Si6Ge5Sn (P3m1), Mn substituting for Si (site 4 of 6), 1 in 18 by PBEsol => lattice constant a 3.933 Å, lattice constant c 19.76 Å, mean distance from the doped site to its 4 nearest neighbours 2.485 Å, change in volume per atom -0.689 %
FePI (Pmn21) by HSEsol => theoretical widest gap near the Fermi level 1.328 eV, theoretical gap between filled and empty levels 1.328 eV
IrRhAl2 (P4/mmm) by PET-OMat-S (machine-learned potential) => formation energy -1.02 eV per atom
SrAlSi (P-6m2), Ga dopant on a Si site (Ga_{Si}), 1/8 substitution by PBE => density of states within about 0.4 eV of the Fermi level 0.352 states/eV per atom
B3AlP2As2 (Cm), (010) surface, film thickness 3.4 Å by PET-OMat-S+D3(BJ) (machine-learned potential) => surface energy 0.97 J/m²
Mg2Cd2ZnHgO6 (Cm) by SevenNet-0+D3(BJ) (machine-learned potential) => shear modulus (Hill average) 24.48 GPa, Young's modulus (Hill average) 68.17 GPa, highest zone-centre vibration of the computed cell 540.8 cm⁻¹, energy of mixing from MgCdZnO3 and MgCdHgO3 in the Cm structure 7.994 meV/atom, Poisson's ratio (Hill average) 0.392, longitudinal speed of sound in a polycrystal 4.742 km/s
ordered SnS1.25Se0.75 (P3m1), 2D sheet, 1-layer-thick film by MACE-MPA-0+D3(BJ) (machine-learned potential) => formation energy -0.40 eV per atom
Sr2FeH6 (Fm-3m), (111) surface, film thickness 8.6 Å by PBEsol (remark: doubtful) => ionization potential 2.37 eV
CuGaTe2 (R-3m), (11-20) surface, film thickness 4.0 Å by PBEsol => electron affinity 3.72 eV
RuNi, (100) surface slab, ≈8-Å-thick layer, film plane {111} in the underlying cubic frame, outermost Ni exchanged for Cu by PBEsol => density of states within about 0.2 eV of the Fermi level 1.079 states/eV per atom
V2MnFe (P4/mmm), neutral Mn monovacancy (v_{Mn}), calculated in a cell of 32 atoms by PBEsol => density of states within about 0.4 eV of the Fermi level 0.905 states/eV per atom, spin polarisation near the Fermi level 18.84 %, net spin moment of the cell 2.581 μB, largest spin moment on one atom 0.698 μB
TiTaGe2Si2 (F222) by PBEsol => volume 14.8 Å³ per atom
In2Al3As5 (Imm2) by PBEsol (remark: doubtful) => static dielectric constant 13.9
FeSi-type RuSi, (001) surface, film thickness 9.5 Å by LDA => work function 4.90 eV
Sr2ZrTiO6 (I4/m) by PBEsol => formation energy -3.32 eV per atom
MnFe3 (Cmmm), (010) surface, film thickness 3.9 Å by PW91 (remark: doubtful) => theoretical band gap 0.00 eV
Ga2InN3 (P-3m1) by HSE06+D3(BJ) => theoretical smallest direct gap 2.624 eV
AlGa3N4 (P-43m) by PBE0 (remark: doubtful: it includes the strain energy of another functional's geometry) => energy of mixing from GaN and AlN in the F-43m structure 0.701 meV/atom
Al2InGa3Sb6 (Cm), (010) surface, film thickness 13.1 Å by LAK => ionization potential 4.78 eV
GaAl5P5As (Cm) by PET-MAD-S 1.6 (machine-learned potential) => shear modulus (Hill average) 46.22 GPa, Young's modulus (Hill average) 115.6 GPa
K2AgTaS4 (Fddd), (010) surface, film thickness 10.1 Å by LAK => electron affinity 3.24 eV
Cs2Se3 (Cmc21) by PBEsol => volume 36.0 Å³ per atom [experimental value: volume = 37.86 Å³/atom (diffraction)]
cubic AlAs, (110) surface, film thickness 12.2 Å by HSE06@PBE => ionization potential 5.74 eV [experimental value: AlAs (F-43m): ionisation energy = 6 eV]
MgTe (I4/mmm), Sb dopant on a Mg site (Sb_{Mg}), 12.5% Sb doping, +1.5% biaxial strain in the (001) plane by PBEsol => lattice constant a 4.239 Å, lattice constant c 5.956 Å, mean distance from the doped site to its 6 nearest neighbours 3.037 Å, change in volume per atom 1.602 %
zinc-blende BAs, (110) surface, film thickness 20.4 Å by PBEsol+D3(BJ) (remark: doubtful: it includes the strain energy of another functional's geometry) => surface energy 2.06 J/m²
Fe4Co (C2/m) by r2SCAN (remark: doubtful) => density of states within about 0.2 eV of the Fermi level 1.520 states/eV per atom
Mg2HfTiO6 (P4/mmm) by MACE-MPA-0 (machine-learned potential) => elastic constant C44 48.54 GPa, highest zone-centre vibration of the computed cell 881.5 cm⁻¹, Poisson's ratio (Hill average) 0.328, longitudinal speed of sound in a polycrystal 7.505 km/s, transverse speed of sound in a polycrystal 3.799 km/s, elastic Debye temperature 547.6 K
rhombohedral CrCl3, Co dopant on a Cr site (Co_{Cr}), 1/8 substitution by r2SCAN+rVV10 => net spin moment of the cell 1 μB, largest spin moment on one atom 2.855 μB
LaRhSi3 (I4mm), (100) surface, film thickness 12.7 Å by r2SCAN => work function 3.86 eV
Cu2AlGaS4 (I-4) by PBEsol => formation energy -0.73 eV per atom
InGa4AlSb6 (R3), neutral Sb monovacancy (V_{Sb}) (next to 4 Ga), 24-site supercell, all Δμ = 0 relative to the elemental phases by PBE (remark: doubtful: it includes the strain energy of another functional's geometry) => formation energy 2.45 eV
ordered Al0.25Ga0.75As (Cm), (010) surface, film thickness 9.9 Å by PBEsol => ionization potential 5.15 eV